First-principles data

Q: What does DFT-r2SCAN give for AgNb3 (P2/m)?
A: The formation energy is 0.16 eV/atom.

Task: estimate the MACE-MPA-0 (machine-learned potential) result for bismuth (Bi) (Im-3m).
Answer: volume 31.4 Å³/atom
Experimentally, Bi (R-3m) has a volume of 35.07 Å³/atom (78 K, diffraction).

Q: What does AM05 give for AlCoO3 (R-3) (at a pressure of 6 GPa)?
A: The electron effective mass is 1.69 m_e.

Task: estimate the DFT-r2SCAN result for Ta3VO10 (Amm2) (+3% shear strain between [001] and [100]).
Answer: energy relative to the unstrained cell -0.657 meV/atom and shear stress -0.204 GPa

Task: estimate the rSCAN result for InTi2N MAX phase (uniaxial strain ε = -2.25% along [11-20]).
Answer: density of states within about 0.2 eV of the Fermi level 0.486 states/eV per atom

Task: estimate the GW (G₀W₀@PBE) result for argutite (germanium dioxide) (starting from orthorhombic Pnnm).
Answer: calculated smallest direct gap 3.297 eV
When it is measured, the band gap is 4.68 eV (rutile).

Q: What does MACE-MPA-0 (machine-learned potential) give for vacancy-ordered double perovskite rubidium hexachlorostannate (Fm-3m) (uniaxial strain ε = +3% along [110])?
A: The volume is 32.0 Å³/atom.
When unstrained Rb2SnCl6 (Fm-3m) is measured, the volume is 28.94 Å³/atom (diffraction).

Task: estimate the PBE+U result for EuMn6Sn6 (P6/mmm).
Answer: volume 18.2 Å³/atom

Q: What does MS2 give for GeBiSbTe4 (R3m) (uniaxial strain ε = +2.4% along [1-100])?
A: The calculated band gap is 0.19 eV.
As measured, unstrained GeBiSbTe4 (trigonal, R-3m) has a band gap of 0.2 eV.

Q: What does GFN1-xTB (tight binding) give for Ga2InAs3 (P3m1)?
A: The elastic constant C44 is 20.09 GPa, the Poisson's ratio (Hill average) is 0.325, the Vickers hardness (empirical estimate) is 3.543 GPa, the longitudinal speed of sound in a polycrystal is 4.094 km/s, the transverse speed of sound in a polycrystal is 2.085 km/s and the elastic Debye temperature is 239.3 K.

Q: What does PET-OMAD-S (machine-learned potential) give for Y2GaAlN4 (Pmm2)?
A: The volume is 13.5 Å³/atom.

Q: What does DFT-PBE give for HfZrPb2O6 (Cm)?
A: The lowest optical phonon at the zone centre (negative if imaginary) is 30.43 cm⁻¹, the mean electronic relative permittivity is 5.820 and the long-wavelength refractive index (mean over directions) is 2.413.

Q: What does DFT-PBEsol give for SnHfSr2O6 (Fm-3m) (in the unit cell of Sr2HfGeO6)?
A: The lowest optical phonon at the zone centre (negative if imaginary) is -213.0 cm⁻¹, the mean electronic relative permittivity is 4.201, the long-wavelength refractive index (mean over directions) is 2.050 and the birefringence (extraordinary less ordinary index) is 0.000.

Q: What does rSCAN give for γ-titanium aluminide (P4/mmm)?
A: The volume is 16.0 Å³/atom.

Task: estimate the DFT-PBE result for MgCd2HgSe4 (Pmm2) (-3% uniaxial strain along [010]) (remark: doubtful).
Answer: hole mass (harmonic mean over directions) 0.166 m_e

Task: estimate the DFT-PBEsol result for SnCd4SiO8 (I-4) (uniaxial strain ε = -1.5% along [001]).
Answer: calculated band gap 0.96 eV